When AuPtW in I4mm (same cell size and shape as WPtNi) is calculated with r²SCAN+rVV10 (remark: doubtful), the intraband plasma frequency ωp (E ∥ c) is 5.560 eV.
When Ga2Sb2TeS3Se2 in P1 is calculated with MACE-MPA-0 (machine-learned potential), the min. optical phonon freq. at Γ (imag. as negative) is 34.45 cm-1.
When SnAu4Pd in C2/m ((010) biaxial strain, ε = +2.25%) is calculated with r²SCAN, the mean atomic volume is 18.0 A^3/atom.
When CuNaSe in P-6m2 is calculated with HSE, the theoretical energy band gap is 0.91 eV.
When Ru4Sr2Si2AsP in Amm2 is calculated with mBEEF, the D(E) averaged from about 0.2 eV below to about 0.2 eV above EF is 0.458 states/eV per atom.
We ran rVV10 on HfWSe4 in C2/m and found that its min. optical phonon freq. at Γ (imag. as negative) is 57.65 cm-1.
We ran r²SCAN on SnPb in Pmna and found that its density is 7.010 g/cc, its mean nearest-neighbor separation is 2.896 Å, its a-axis length is 4.743 Å, its b lattice parameter is 9.575 Å, its lattice parameter c is 6.800 Å and its mean distance between the lead site and the 4 closest atoms is 2.974 Å.
When AlGa2N3 in C222_1 is calculated with HSE, the theoretical energy band gap is 3.84 eV. Measurements on AlGa2N3 (alloy, P63mc) find a band gap of 4.09 eV (film, photoluminescence peak).
When Ga4CO4 in I-4 (+1.5% uniaxial deformation along [110]) is calculated with GFN1-xTB (tight binding), the mean atomic volume is 14.2 A^3/atom.
When CrB-type VB in Cmcm is calculated with rSCAN, the mean atomic volume is 9.0 A^3/atom. Experiment gives it a volume of 9.16 Å³/atom (295 K, diffraction).
We ran GGA-PBEsol on Ni2As in Fm-3m and found that its enthalpy of formation is -0.23 eV atom⁻¹.
We ran PET-OMAD-S (machine-learned potential) on Ir3Mo in Pm-3m and found that its Voigt–Reuss–Hill shear modulus is 217.3 GPa, its Young's modulus (Voigt–Reuss–Hill average) is 537.3 GPa, its c11 is 570.0 GPa, its c12 is 224.3 GPa, its c44 is 253.2 GPa and its Γ-point frequency of the computational cell's topmost phonon branch is 177.9 cm-1.
We ran rVV10 on PbB2S3F2 in P31m and found that its bulk modulus K is 37 GPa.
When Mg2Cd3SeTe4 in R3m (+2.4% biaxial strain in the (10-10) plane, other dimensions held) is calculated with DD-r²SCANH, the theoretical Eg^dir is 1.569 eV.
We ran GGA-PBEsol on In3ZnY2 in Cm and found that its bulk modulus K is 68 GPa.
When RuNiCaGe2 in I-4m2 is calculated with HSE, the D(E) averaged from about 0.2 eV below to about 0.2 eV above EF is 0.242 states/eV per atom.
When BaSr3Hf4O12 in P4/mmm is calculated with MACE-MPA-0 (machine-learned potential), the min. optical phonon freq. at Γ (imag. as negative) is -29.97 cm-1.
When AlAgSe2 in P3m1 is calculated with PBEsol on HSE06 bands + SOC, the μh in the basal plane at 300 K is 19.38 cm2/V·s, the hole mobility μh along [001] at 300 K is 10.61 cm2/V·s, the average hole drift mobility in the plane of strain at 300 K is 19.38 cm2/V·s and the hole mobility μh normal to the plane of strain at 300 K is 10.61 cm2/V·s.
When Pd3Sc2Ca in P4/mmm is calculated with TM, the D(E) averaged from about 0.2 eV below to about 0.2 eV above EF is 0.613 states/eV per atom.
We ran GGA-PBEsol on Rh3Ru in P6_3/mmc and found that its intrinsic resistivity at 300 K is 12.0 uOhm cm.
When VRb2I3F in Immm (same cell size and shape as K2VI3F) is calculated with GGA-PBEsol (remark: without LO-TO splitting), the ω_max(Γ) is 341 cm-1.
When Zn3CdCaSe5 in Imm2 is calculated with AM05, the hole effective mass (harmonic mean over directions) is 0.794 m_e.
We ran r²SCAN on Au5BiF8 in C2/m (remark: doubtful) and found that its average electron effective mass is 0.67 m_e.
When AlCoSi in F-43m is calculated with r²SCAN+rVV10, the enthalpy of formation is -0.33 eV atom⁻¹.